Computed values

With r2SCAN meta-GGA, we obtain for triclinic LiC₂HO₂ (P1̄) (uniaxial strain ∥ [100]: +3%) an atomic volume of 9.9 A^3/atom. In experiments on unstrained LiC2HO2 (P-1), the volume is 9.79 Å³/atom (120 K, diffraction).
Calculations on trigonal HfZrMoTe₆ (P3m1) with r²SCAN+rVV10 yield an atomic volume of 28.6 A^3/atom.
Calculations on monoclinic Zr₆AlGa₂C₃ (C2/m) with BEEF-vdW yield an atomic volume of 17.2 A^3/atom.
Calculations on ZrCu2Ga (Fm-3m) with r²SCAN+rVV10+SOC yield an atomic volume of 14.6 A^3/atom.